{"formula": "trigonal In2Ga2N3Sb", "sg": "#156", "xc": "rev-vdW-DF2", "a-axis length [Å]": 3.294, "length of lattice vector c [Å]": 14.70, "ρ_calc [g/cm3]": 6.405, "average nearest-neighbor distance ⟨d_NN⟩ [Å]": 2.133}
{"formula": "AlVSe4", "sg": "I-4", "case": "+2.4% biaxial strain in the (001) plane", "xc": "DFT-PBEsol", "a-axis length [Å]": 5.584, "length of lattice vector c [Å]": 9.949, "ρ_calc [g/cm3]": 4.215, "average nearest-neighbor distance ⟨d_NN⟩ [Å]": 2.304, "min. Se–1NN distance [Å]": 2.282, "longest Se bond length in the first coordination shell [Å]": 2.413}
{"formula": "tetragonal SnGeSe4", "sg": "#82", "xc": "DFT-PBE", "a-axis length [Å]": 6.191, "length of lattice vector c [Å]": 10.03, "ρ_calc [g/cm3]": 4.383, "average nearest-neighbor distance ⟨d_NN⟩ [Å]": 2.426, "min. Sn–1NN distance [Å]": 2.587, "longest Sn bond length in the first coordination shell [Å]": 2.587}
{"formula": "NbP", "sg": "Pnma", "expt.": "NbP (tetragonal, I41md): density 6.5 g/cm³ (298 K)", "xc": "DFT-PBEsol", "a-axis length [Å]": 5.959, "length of lattice vector b [Å]": 3.295, "length of lattice vector c [Å]": 6.452, "ρ_calc [g/cm3]": 6.494, "average nearest-neighbor distance ⟨d_NN⟩ [Å]": 2.480, "shortest distance between niobium and a neighbouring atom [Å]": 2.480}
{"formula": "hexagonal PbSrSn2O6", "sg": "#187", "case": "pressure: 3 GPa", "xc": "DFT-r2SCAN", "a-axis length [Å]": 5.606, "length of lattice vector c [Å]": 5.397, "ρ_calc [g/cm3]": 7.103, "average nearest-neighbor distance ⟨d_NN⟩ [Å]": 2.219, "min. Sn–1NN distance [Å]": 2.071, "longest Sn bond length in the first coordination shell [Å]": 2.076}
{"formula": "orthorhombic Ba4Cr6WO16", "sg": "#42", "xc": "PBE+U", "a-axis length [Å]": 14.23, "length of lattice vector b [Å]": 14.25, "length of lattice vector c [Å]": 10.41}
{"formula": "cubic Sr2FeMoO6", "sg": "#225", "case": "pressure: 4.5 GPa", "expt.": "Sr2FeMoO6 (double perovskite, Fm-3m) at ambient pressure: a = 7.888 Å; Sr2FeMoO6 (double perovskite, P4/mmm) at ambient pressure: density 5714 kg/m³", "xc": "DFT-PBE", "a-axis length [Å]": 7.894, "ρ_calc [g/cm3]": 5.713, "average nearest-neighbor distance ⟨d_NN⟩ [Å]": 2.112, "avg. NN distance at the Fe site (6 neighbors) [Å]": 2.015}
{"formula": "orthorhombic SnHgSeTe", "sg": "#25", "xc": "DFT-r2SCAN", "a-axis length [Å]": 4.430, "length of lattice vector b [Å]": 5.769, "length of lattice vector c [Å]": 4.563, "ρ_calc [g/cm3]": 7.488, "average nearest-neighbor distance ⟨d_NN⟩ [Å]": 2.839, "min. Se–1NN distance [Å]": 2.735}
{"formula": "monoclinic CaMgCl4", "sg": "#12", "case": "[010] axis strained uniaxially by -1%", "xc": "PBE+D3(BJ)", "a-axis length [Å]": 13.37, "length of lattice vector b [Å]": 3.798, "length of lattice vector c [Å]": 6.721, "ρ_calc [g/cm3]": 2.307, "average nearest-neighbor distance ⟨d_NN⟩ [Å]": 2.551, "min. Cl–1NN distance [Å]": 2.501}
{"formula": "trigonal CdHgZn2S4", "sg": "#156", "case": "ε_biax = -2% in the (0001) plane", "xc": "DFT-PBE", "a-axis length [Å]": 3.935, "length of lattice vector c [Å]": 13.51, "ρ_calc [g/cm3]": 5.243, "average nearest-neighbor distance ⟨d_NN⟩ [Å]": 2.421, "min. Cd–1NN distance [Å]": 2.512, "longest Cd bond length in the first coordination shell [Å]": 2.534}
{"formula": "NiSi", "sg": "Pmmn", "case": "+0.5% uniaxial strain along [010]", "expt.": "NiSi (Pmmn): a = 3.027 Å (powder XRD, on the paper's own axes); unstrained NiSi (B31 (MnP type), Pnma): density 5.86 g/cm³", "xc": "DFT-PBEsol", "a-axis length [Å]": 2.951, "length of lattice vector b [Å]": 3.280, "length of lattice vector c [Å]": 4.676, "ρ_calc [g/cm3]": 6.369, "average nearest-neighbor distance ⟨d_NN⟩ [Å]": 2.333, "min. Si–1NN distance [Å]": 2.333}
{"formula": "orthorhombic WMo3Te8", "sg": "#44", "case": "ε_biax = -1.2% in the (001) plane", "xc": "rev-vdW-DF2", "a-axis length [Å]": 3.493, "length of lattice vector b [Å]": 27.80, "length of lattice vector c [Å]": 6.148, "ρ_calc [g/cm3]": 8.304, "average nearest-neighbor distance ⟨d_NN⟩ [Å]": 2.725, "min. W–1NN distance [Å]": 2.729}
{"formula": "orthorhombic NbW", "sg": "#65", "xc": "DFT-PBEsol", "a-axis length [Å]": 3.205, "length of lattice vector b [Å]": 4.515, "length of lattice vector c [Å]": 4.540, "ρ_calc [g/cm3]": 13.99, "average nearest-neighbor distance ⟨d_NN⟩ [Å]": 2.769, "min. W–1NN distance [Å]": 2.769}
{"formula": "antifluorite Li2Te", "expt.": "a = 6.517 Å, density 3.39 g/cm³ (fluorite, X-ray)", "xc": "DFT-r2SCAN", "a-axis length [Å]": 6.499, "ρ_calc [g/cm3]": 3.423, "average nearest-neighbor distance ⟨d_NN⟩ [Å]": 2.814, "min. Li–1NN distance [Å]": 2.814, "longest Li bond length in the first coordination shell [Å]": 2.814}
{"formula": "rhombohedral InGa3O6", "sg": "#146", "case": "ε_biax = +2.4% in the (0001) plane", "xc": "DFT-PBEsol", "a-axis length [Å]": 5.259, "length of lattice vector c [Å]": 13.44, "ρ_calc [g/cm3]": 6.500, "average nearest-neighbor distance ⟨d_NN⟩ [Å]": 1.980, "min. Ga–1NN distance [Å]": 1.953, "longest Ga bond length in the first coordination shell [Å]": 2.128}
{"formula": "CrTiZrN3", "sg": "Imm2", "xc": "DFT-PBE", "a-axis length [Å]": 3.075, "length of lattice vector b [Å]": 4.396, "length of lattice vector c [Å]": 9.155, "ρ_calc [g/cm3]": 6.256, "average nearest-neighbor distance ⟨d_NN⟩ [Å]": 2.111, "min. Cr–1NN distance [Å]": 2.072}